DFT results

crystal, symmetry, case, functional, remark, volume [Å³ per atom], expt.
orthorhombic tin indium niobium oxide (Sn2InNbO6), #38, -, SevenNet-0 (machine-learned potential), -, 15.5, -
YCd4SbO4, P4/mmm, at 5 GPa, DFT (PBEsol), -, 16.6, -
B2 W0.5Mo0.5, #221, [111] axis strained uniaxially by -1.5%, DFT-LDA, -, 15.1, -
orthorhombic sodium silver sulfide (NaAgS), #62, 4 GPa, DFT-LDA, -, 17.0, -
tetragonal ordered Mg0.5Zn0.5Te, #115, -, DFT (PBE), -, 32.0, -
GaAlSbAs, R3m, -, MACE-MPA-0 (machine-learned potential), -, 26.4, -
hexagonal Tl3ClBr2, #187, -, DFT-LDA, -, 32.4, -
orthorhombic ordered Zr0.5Ti0.5O2, #51, (001) plane strained biaxially by -1.5%, AM05, -, 12.7, -
tetragonal MgGeSi2N4, #82, -, DFT (PBEsol), -, 11.4, -
orthorhombic BaSrSnTiO6, #47, -, MACE-MPA-0 (machine-learned potential), -, 13.4, -
cubic Laves phase CaRh2, -, 7.5 GPa, PET-OMat-S (machine-learned potential), -, 17.1, -
B2 ScRu, Pm-3m, at 16 GPa, MACE-MPA-0 (machine-learned potential), -, 15.2, ScRu (Pm-3m) at ambient pressure: volume = 16.43 Å³/atom (diffraction)
orthorhombic SnGe2O6, #21, -, DFT-LDA, -, 17.8, -
LiLaCdP2, Pmmm, at 5 GPa, MACE-MPA-0 (machine-learned potential), -, 18.9, -
monoclinic intermetallic Be2NiAgAl2, #6, 12 GPa, DFT (PBE), -, 12.1, -
cubic intermetallic Cd2AgZn, #225, -, r2SCAN meta-GGA, -, 18.2, -
CdZnSSe, P3m1, -, DFT (PBEsol), -, 23.8, -
orthorhombic ordered WGe0.5Si1.5, #38, (100) plane strained biaxially by -1.5%, DFT (PBEsol), -, 13.4, -
monoclinic magnesium cadmium zinc oxide (Mg2CdZn3O6), #8, [001] axis strained uniaxially by -1.5%, vdW-DF-cx, -, 12.8, -
monoclinic scandium gallium oxide (ScGa3O6), #8, (001) plane strained biaxially by +3%, r2SCAN meta-GGA, -, 11.1, -
orthorhombic barium zirconium titanium oxide (Ba2ZrTiO6), #25, relaxed from a Pmm2 structure, rigid-ion Morse (force field), doubtful, 13.9, -
tetragonal InGa2AsSb2, #119, -, SevenNet-l3i5+D3(BJ) (machine-learned potential), -, 28.6, -
ZrTi3O8, P1, +1% biaxial strain in the (001) plane, DFT-LDA, -, 11.9, -
orthorhombic hafnium tungsten niobium nitride (HfWNbN3), #44, -, PET-MAD-S 1.6 (machine-learned potential), -, 10.9, -
orthorhombic GeTaCSn, #25, -, r2SCAN meta-GGA, -, 19.5, -
cubic calcium manganite, #221, -, PET-OMat-S (machine-learned potential), -, 11.0, -
RuNiAl2, P4mm, -, DFT-LDA, -, 12.2, -
orthorhombic ordered Si0.5Ge0.5, #44, -, DFT (PBEsol), -, 21.3, -
rhombohedral tricalcium tungstate, #148, (0001) plane strained biaxially by +2%, r2SCAN meta-GGA, -, 14.3, unstrained Ca3WO6 (P21/c): volume = 12.91 Å³/atom (diffraction)
CaNi4PbSi2, P-6m2, -, SevenNet-0 (machine-learned potential), -, 16.4, -
tetragonal barium titanium lead oxide (Ba2TiPbO6), #123, 5 GPa, r2SCAN meta-GGA, -, 13.8, -
1T-hafnium diselenide, -, -, optB88-vdW, -, 25.7, -